Computed values

[GGA-PBEsol] tin(IV) oxide (P6₄22): volume per atom = 22.5 Å³/atom [experiment: SnO2 (P42/mnm): volume 11.91 Å³/atom (diffraction)]